K2CuIn3Se6 (C2/c): theory against experiment

Volume
- calculated, DFT (PBE): 30.7 Å³/atom
- calculated, DFT (PBEsol): 28.84 Å³/atom
- calculated, hybrid DFT (HSE06): 29.99 Å³/atom
- calculated, HSEsol: 28.75 Å³/atom
- calculated, DFT-LDA: 27.43 Å³/atom
- calculated, optB86b-vdW: 29.29 Å³/atom
- calculated, PBE+D3: 28.94 Å³/atom
- calculated, DFT (r2SCAN): 29.45 Å³/atom
- calculated, r2SCAN+rVV10: 28.81 Å³/atom
- calculated, AM05: 29.62 Å³/atom
- calculated, PBE0: 29.9 Å³/atom
- calculated, vdW-DF-cx: 29.09 Å³/atom
- calculated, optB88-vdW: 29.72 Å³/atom
- calculated, vdW-DF3-opt2: 29.19 Å³/atom
- measured: 28.88 Å³/atom (293 K, diffraction)